1. BaIr2Tl5 (Immm), at 4.5 GPa: DFT-PBEsol atomic volume 23.7 Å³ per atom
2. Zr5Ga2C3 (R-3m): DFT-r2SCAN enthalpy of formation -0.92 eV atom⁻¹
3. Hf3Si2O10 (R-3m): DFT-r2SCAN CBM effective mass 1.13 m₀
4. TlHF2 (P6_3/mmc): Hartree-Fock K0 15 GPa
5. Fe3Si (Fm-3m), spins alternating (110) planes: DFT-PBEsol atomic volume 10.6 Å³ per atom [observed: Fe3Si (Fm-3m): volume = 11.24 Å³/atom (diffraction)]
6. MgCd2Zn2O5 (P1), -1% biaxial strain in the (001) plane: DFT-HSE06 calculated band-gap energy 1.95 eV
7. Zr5Ru4In (P4/mmm), +2.4% uniaxial strain along [100], other dimensions held: DFT-r2SCAN energy relative to the unstrained structure 9.872 meV per atom, uniaxial stress (+ tensile, − compressive) 6.935 GPa
8. Co4Pt5In (P4/mmm): DFT-PBEsol unit-cell parameter a 2.733 Å, unit cell dimension c 18.46 Å, theoretical density 15.97 g/cm3, nearest-neighbor distance averaged over all atoms 2.634 Å
9. Mo3CrAl2C2 (P3m1): SevenNet-0 (machine-learned potential) single-crystal elastic constant C44 36.86 GPa, Hill-averaged Poisson ratio 0.365, longitudinal sound velocity vl (polycrystalline) 5.840 km/s, vt (polycrystal) 2.690 km/s, elastic-constant Debye temperature TD 385.3 K
10. C10H10FeN4O10 (P-1), at 1.5 GPa: rVV10 atomic volume 9.2 Å³ per atom [observed: C10H10FeN4O10 (P-1) at ambient pressure: volume = 10.39 Å³/atom (298 K, diffraction)]
11. elemental iron (Fe) (Fm-3m), +1.5% uniaxial strain along [111]: DFT-r2SCAN (remark: doubtful) atomic volume 12.4 Å³ per atom [observed: unstrained Fe (Fm-3m): volume = 11.58 Å³/atom (diffraction)]
12. RhCo2Ir2Al5 (P4/mmm): MACE-MPA-0 (machine-learned potential) lowest zone-centre optic mode frequency (negative when imaginary) 71.51 cm⁻¹
13. InAl5NAs5 (P3m1): SevenNet-0 (machine-learned potential) (remark: without LO-TO splitting) ω_max(Γ) 508 cm⁻¹
14. La4Ru4AlGa (C2), -2.4% biaxial strain in the (100) plane: DFT-PBEsol density of states within about 0.2 eV of the Fermi energy 0.630 states/eV per atom, energy relative to the unstrained structure 7.028 meV per atom, ⟨σ∥⟩ (tension positive) -2.069 GPa
15. C14H14N4O6 (P-1), at 3 GPa: TPSSh calculated band-gap energy 2.95 eV
16. Ba2IrCuO6 (Fm-3m): DFT-PBEsol atomic volume 13.0 Å³ per atom